Task: estimate the PET-OMat-S (machine-learned potential) result for Mn3Co2Ni7 (Pmmm) (-0.75% uniaxial strain along [100]).
Answer: volume per atom 11.2 A^3/atom

Q: What does rev-vdW-DF2 give for tetragonal I (elemental iodine) (I4/mmm) (external pressure of 6 GPa)?
A: The volume per atom is 31.2 A^3/atom.
When I (Cmce) at ambient pressure is measured, the volume is 41.15 Å³/atom (100 K, diffraction).

Task: estimate the rVV10 result for monoclinic C7H6N2 (P2_1).
Answer: volume per atom 9.3 A^3/atom
Experiment gives it a volume of 9.55 Å³/atom (110 K, diffraction).

Task: estimate the HSE result for triclinic AgLiIn2Te4 (P1) (remark: doubtful: it includes the strain energy of another functional's geometry).
Answer: energy relative to the ordered I-4 structure 39.82 meV per atom

Q: What does HSE give for monoclinic LiAgScAlSe4 (C2)?
A: The volume per atom is 25.5 A^3/atom.

Q: What does MACE-MPA-0 (machine-learned potential) give for ZrTlAl2 (P4/mmm)?
A: The c44 is 56.60 GPa and the Poisson's ratio (Hill) is 0.293.

Q: What does MACE-MPA-0 (machine-learned potential) give for MoWSi4 (P4/nmm)?
A: The softest optical mode frequency at q = 0 (negative if unstable) is 88.38 cm⁻¹.

Task: estimate the r²SCAN result for orthorhombic ordered Hf0.5Ti0.5Rh3In2 (Amm2) (-1% isotropic strain within the (001) plane).
Answer: maximum first-shell Rh–neighbour separation r_max 3.386 Å and strain perpendicular to the (001) plane 1.114 %

Q: What does rMS-RPBEl give for tetragonal Au2AgSb (P4/mmm) (remark: doubtful)?
A: The density of states N(E) averaged over approximately EF ± 0.2 eV is 0.371 states/eV per atom.

Task: estimate the r²SCAN result for B2 MnPd (Pm-3m) ((001) biaxial strain, ε∥ = +2.4%, ε⊥ = 0) (remark: not the ground state).
Answer: magnetization M 2.31 μB/atom

Task: estimate the r²SCAN result for orthorhombic LuNiIn2 (Cmcm) (remark: doubtful: it includes the strain energy of another functional's geometry).
Answer: E_form -0.48 eV per atom

Task: estimate the LDA result for HgF (F-43m) (remark: doubtful: it includes the strain energy of another functional's geometry).
Answer: E_form -0.89 eV per atom
Experiment gives Hg2F2 (tetragonal, I4/mmm) a formation enthalpy of -492 kJ/mol, or -1.27 eV/atom (298 K).

Task: estimate the GGA-PBEsol result for rhombohedral LiRuBi2O6 (R3) (remark: not the ground state).
Answer: unit-cell parameter a 5.572 Å, c lattice constant 13.75 Å, mass per unit volume 8.382 g/cm^3 and average nearest-neighbor distance ⟨dNN⟩ 2.039 Å

Q: What does RPA@r2SCAN give for orthorhombic InMoN2 (Pmm2)?
A: The E_form is 0.30 eV per atom.

Task: estimate the GGA-PBEsol result for monoclinic HfMnAu6 (C2/m) (+1.2% strain applied along the [010] axis).
Answer: unit-cell parameter a 8.900 Å, length of lattice vector b 4.189 Å, c lattice constant 8.277 Å, mass per unit volume 17.25 g/cm^3, average nearest-neighbor distance ⟨dNN⟩ 2.828 Å and distance from hafnium to the closest atom in its first coordination shell 2.871 Å

Q: What does MACE-MPA-0+D3(BJ) (machine-learned potential) give for dehydroxylated pyrophyllite (Al2Si4O11) (P-1)?
A: The volume per atom is 13.2 A^3/atom.
As measured, it has a volume of 13.06 Å³/atom (diffraction).

Task: estimate the HSE result for InGa2 (I4/mmm).
Answer: computed VBM–CBM gap 0.00 eV

Q: What does HSE give for rhombohedral Cd3BeSe4 (R3m)?
A: The computed VBM–CBM gap is 1.79 eV.

Q: What does mBEEF give for monoclinic C8H18N2Te4 (C2/m)?
A: The computed minimum direct band gap is 1.357 eV.

Q: What does r2SCAN+rVV10 give for TiSnS2Se2 (C2/m) (+1.6% biaxial strain in the (100) plane)?
A: The volume per atom is 23.1 A^3/atom.

Task: estimate the PET-OMat-S (machine-learned potential) result for cubic Nb (niobium metal) (Im-3m) (+1.8% shear, axes [110] and [001]).
Answer: E_strained − E_unstrained -0.132 meV per atom and shear stress component -0.128 GPa

Task: estimate the GGA-PBEsol result for tetragonal Gd2Cu2In (P4/mbm).
Answer: Debye temperature derived from elastic moduli 232.5 K

Q: What does AK13 give for cubic RbCaH3 (rubidium calcium hydride) (Pm-3m) (+0.8% isotropic strain within the (001) plane) (remark: doubtful)?
A: The effective mass of electrons is 0.89 m_0.

Task: estimate the PET-MAD-S 1.6 (machine-learned potential) result for monoclinic Lu3Sc3P2As3Sb (Cm).
Answer: volume per atom 21.8 A^3/atom

Q: What does MACE-MPA-0 (machine-learned potential) give for rhombohedral Sc4PtNi2Sn (R-3m)?
A: The VRH shear modulus G is 19.85 GPa, the Young's modulus E in the Hill approximation is 55.58 GPa, the c11 is 132.8 GPa, the c12 is 87.78 GPa, the c13 is 65.98 GPa and the c33 is 129.9 GPa.

Task: estimate the GGA-PBEsol result for cubic LiHfRhGe (F-43m).
Answer: VRH shear modulus G 72.46 GPa, Young's modulus E in the Hill approximation 187.9 GPa, c11 209.4 GPa, c12 126.8 GPa and c44 105.5 GPa

Q: What does r2SCAN+D3(BJ) give for beta-acetonitrile (methyl cyanide) (+1.5% strain applied along the [010] axis)?
A: The volume per atom is 9.6 A^3/atom.
Experimentally, unstrained C2H3N (Cmc21) has a volume of 10.74 Å³/atom (206 K, diffraction).

Q: What does r²SCAN give for trigonal AuCuBr6 (P3)?
A: The volume per atom is 27.0 A^3/atom.

Q: What does r²SCAN give for trigonal PbZr5C3Ge3 (P3m1)?
A: The computed VBM–CBM gap is 0.00 eV.

Q: What does GGA-PBEsol give for Mn4Co8Sn3Si (R-3m)?
A: The E_form is -0.18 eV per atom.

Task: estimate the PBEsol+D3(BJ) result for orthorhombic ordered In0.5Ga0.5As0.5Sb0.5 (Pmmn) (constrained to the InAlAsSb lattice) (remark: doubtful).
Answer: density of states N(E) averaged over approximately EF ± 0.2 eV 0.417 states/eV per atom

Task: estimate the mBJ result for theta-aluminium oxide (+3.6% axial strain along [100] at fixed cross-section).
Answer: effective mass of electrons 0.43 m_0